Calculated properties

Formula; Symmetry; observed; Theory; Aggregate shear modulus [GPa]; Tensile modulus (isotropic) [GPa]; Orientation-averaged Poisson's ratio; Stiffness matrix element C11 [GPa]; Stiffness matrix element C12 [GPa]; Stiffness matrix element C13 [GPa]
rocksalt SnTe; Fm-3m; shear modulus = 20.8 GPa (isotropic average of measured elastic constants), Young's modulus = 51.2 GPa (ultrasonic pulse echo), Poisson's ratio = 0.267 (isotropic average of measured elastic constants), C11 = 109.3 GPa (298 K), C12 = 7.5 GPa (298 K); LAK; 26.0; 62.6; 0.204; 96.5; 4.7; 4.7